Computed values

We ran PET-OMat-S (machine-learned potential) on Al$_6$CoNi$_2$ (P$\bar{3}$1m) and found that its K$_0$ is 115 GPa.
When Al4HfZrO10 (Amm2) is calculated with r2SCAN, the orientationally averaged effective hole mass (harmonic average) is 1.140 m_e.
When MnFeGaAs (P21) is calculated with PBEsol, the heat of formation is -0.18 eV/atom.
When PbSnSTe(11$\bar{2}$0) surface (R3m) (film thickness 4.4 Å) is calculated with PBE, the surface formation energy is 0.13 J m-2.
We ran r2SCAN on Sc5InN6 (Cmmm) and found that its length of lattice vector a is 4.538 angstrom, its unit cell dimension b is 13.62 angstrom and its unit cell dimension c is 4.537 angstrom.
When CuPt-type InGaAs$_2$(11$\bar{2}$0) surface (film thickness 4.2 Å) is calculated with PBEsol, the conduction band minimum below the vacuum level is 3.65 eV.
When YGaO$_3$ (C2/m) is calculated with PBEsol, the V/N is 13.4 Å^3/atom.
We ran PBEsol on a tin-on-antimony substitution (Sn$_\text{Sb}$) in Al$_3$As$_2$Sb (I$\bar{4}$m2) (1 in every 5 substituted) (remark: doubtful: it includes the strain energy of another functional's geometry) and found that its energy of substitution is 1.26 eV.
When a neutral cadmium antisite on the lead site (Cd$_\text{Pb}$) in PbCdTe$_2$ (R$\bar{3}$m) (periodic cell with 28 atoms) is calculated with PBEsol, the average outward displacement of the defect's nearest neighbors is -0.121 angstrom and the largest displacement magnitude among host-lattice atoms is 0.125 angstrom.
When a sheet of Ge3Bi3SbAs2Se12 is calculated with PBE, the theoretical energy band gap is 0.00 eV.
We ran PBE+D3(BJ) on a two-dimensional structure of BiSbSeTe$_2$ (C2/m) (layer number N = 1) and found that its IP is 5.11 eV.
We ran PET-MAD-S 1.6 (machine-learned potential) on TaNbP$_2$ (Imm2) and found that its V/N is 15.8 Å^3/atom.
We ran r²SCAN+SOC on a cadmium-on-aluminum substitution (Cd$_\text{Al}$) in B1 AlAs (1 in every 16 substituted) and found that its DOS within ~0.4 eV of E$_F$ is 0.347 states/eV per atom.
When the (001) surface of MoAl12 (Im-3) (11.3 Å film) is calculated with r2SCAN, the vacuum work function is 4.10 eV.
We ran PBE0@PBE on beta-Ga$_2$O$_3$(100) surface (film thickness 18.2 Å) and found that its theoretical energy band gap is 4.41 eV. In experiments on bulk Ga2O3 (β, C2/m), the optical gap is 4.7 eV (single crystal, (100) face, UV transmission).
We ran PBE on a neutral Si vacancy in tetragonal Cu2CoSiS4 (I-42m) (simulation box of 32 atoms) (remark: not the ground state) and found that its average outward displacement of the defect's nearest neighbors is 0.073 angstrom and its largest displacement magnitude among host-lattice atoms is 0.152 angstrom.
We ran PBE on orthorhombic Ni$_2$Ge(010) surface (film thickness 5.8 Å) and found that its surface formation energy is 1.52 J m-2.
When the (11-20) surface of WC-type MoN (P-6m2) (7.2 Å film) is calculated with PBEsol (remark: doubtful: it includes the strain energy of another functional's geometry), the surface formation energy is 2.28 J m-2.
When Sn$_3$N$_4$ (P31c) is calculated with PBE0, the theoretical widest DOS gap near the Fermi level E$_F$ is 2.027 eV and the theoretical energy gap between occupied and unoccupied states is 2.027 eV. Measurements on Sn3N4 (γ, spinel, Fd-3m) find a band gap of 1.55 eV.
We ran r2SCAN on a neutral gold antisite on the silver site (Au$_\text{Ag}$) (next to 8 Ag, 2 Au and 2 Sn) in AuAg$_9$InSn (P4mm) (periodic cell with 24 atoms) and found that its average outward displacement of the defect's nearest neighbors is 0.000 angstrom and its largest displacement magnitude among host-lattice atoms is 0.037 angstrom.
We ran PBEsol on RuNiGe$_4$(11$\bar{2}$0) surface (R$\bar{3}$m) (film thickness 8.1 Å) and found that its average distance from each atom to its closest neighbor is 2.432 angstrom, its height difference between the highest and lowest nuclei in the film is 6.172 angstrom and its separation of the closest pair of atoms is 2.376 angstrom.
When Mg$_2$OsH$_6$(111) surface (Fm$\bar{3}$m) (film thickness 3.8 Å) is calculated with SCAN (remark: doubtful: it includes the strain energy of another functional's geometry), the surface formation energy is 0.52 J m-2.
We ran PBE on Fe$_4$Co(001) surface (I4/mmm) (film thickness 14.3 Å) and found that its DOS within ~0.2 eV of E$_F$ is 0.982 states/eV per atom, its spin polarisation near the Fermi level is -52.48 % and its maximum atom-resolved spin moment is 2.919 Bohr magnetons.
When a neutral nitrogen antisite on the carbon site (N$_\text{C}$) in Nb$_3$CN$_2$ (P$\bar{6}$m2) (vs. pure elements, 24 atoms/cell) is calculated with PET-OMAD-S (machine-learned potential), the formation energy E$_f$ is -2.18 eV.
When Mg$_2$ZnSi$_3$N$_6$(010) surface (Cm) (film thickness 9.2 Å) is calculated with HSE06@PBE, the IP is 5.73 eV.
We ran RPBE on the (10-10) surface of wurtzite InN (P63mc) (9.3 Å film) and found that its IP is 4.90 eV.
When InGaAsSb (R3m) is calculated with LDA, the length of lattice vector a is 4.269 angstrom and the unit cell dimension c is 21.16 angstrom.
We ran HSE06@PBE on LiAsSe$_2$(110) surface (C2/m) (film thickness 10.8 Å) and found that its theoretical smallest direct gap is 0.950 eV. Measurements on bulk LiAsSe2 (Cc) find a band gap of 1.11 eV (powder).
We ran HSE06 on a two-dimensional structure of GeCrTe$_3$ (R$\bar{3}$) (2-layer) and found that its conduction band minimum below the vacuum level is 4.41 eV.
When a (010)-oriented film of Hg$_2$ZnTe$_3$ (approximately 13 Å thick, {110} in cubic notation) is calculated with HSE06@PBE, the theoretical energy band gap is 1.42 eV.
When HfZrSi$_2$ (P2$_1$/m) is calculated with PET-MAD-S 1.6 (machine-learned potential) (remark: without LO-TO splitting), the top zone-centre optical mode is 404 cm-1.
We ran HSE06@PBE on a nitrogen-on-oxygen substitution (N$_\text{O}$) in CaSeO$_4$ (I4$_1$/a) (1 in every 16 substituted) and found that its theoretical energy gap between occupied and unoccupied states is 2.798 eV, its total magnetization of the cell is 1 Bohr magnetons and its maximum atom-resolved spin moment is 0.289 Bohr magnetons.